Simulation summary

Ti₃S₄Se₂ (P3m1) | r2SCAN+D3(BJ) | volume 20.0 Å^3/atom
Rh₂Co₄AlGa₅ (I4/mmm) | GGA-PBEsol | volume 12.1 Å^3/atom
TaMo₄ (I4/m) | r2SCAN+SOC | volume 16.0 Å^3/atom
Ti₃Cu₂ (I4/mmm) | HSE03 | volume 14.9 Å^3/atom
Ag₃SbO₄ (R3c) | GGA-PBEsol | volume 14.9 Å^3/atom
Hf4Si3Ge (Pm) | PET-OMat-S (machine-learned potential) | volume 17.5 Å^3/atom
2H-indium arsenide, uniaxial strain ∥ [0001]: -1.6% | HSE | volume 28.2 Å^3/atom; vs observed: unstrained InAs (F-43m): volume = 27.79 Å³/atom (diffraction)
Pb₃MgSnTe₅ (R3m) | r²SCAN | volume 32.7 Å^3/atom
Hf₂TiPt₉ (P3̄m1) | r2SCAN+rVV10 | volume 15.6 Å^3/atom
Ti₃C₂N (P3̄m1) | HSE | volume 9.7 Å^3/atom
CrB-type yttrium monosilicide | r2SCAN+SOC | volume 21.7 Å^3/atom
Ta₂Nb₂AsP₃ (Cm) | r2SCAN+SOC | volume 16.2 Å^3/atom
HfPdAgAl (F4̄3m), 5 GPa | HSE | volume 16.5 Å^3/atom
ScZr₄ (I4/m) | HSE | volume 23.5 Å^3/atom
KS (Immm) | GGA-PBEsol | volume 31.8 Å^3/atom
SiGe (Fmmm), 3 GPa | PET-OMAD-S (machine-learned potential) | volume 21.6 Å^3/atom
RbKSc₂S₄ (P6̄m2) | WC | volume 22.8 Å^3/atom
Pb₂GeSn (R3̄m) | HSE | volume 35.1 Å^3/atom
InAlN2 (P3m1), -1.5% uniaxial strain along [0001] | PET-OMat-S (machine-learned potential) | volume 13.2 Å^3/atom
Sc₂S (P4/nmm) | GGA-PBEsol | volume 20.0 Å^3/atom
BaAs₂Te₄ (R3̄m) | LDA | volume 30.2 Å^3/atom
gallium tantalate (C2/m) | SevenNet-l3i5+D3(BJ) (machine-learned potential) | volume 12.7 Å^3/atom
strontium tungstate (R3̄m) | r²SCAN | volume 12.1 Å^3/atom
TaNbW6 (Cmmm) | GGA-PBEsol | volume 16.1 Å^3/atom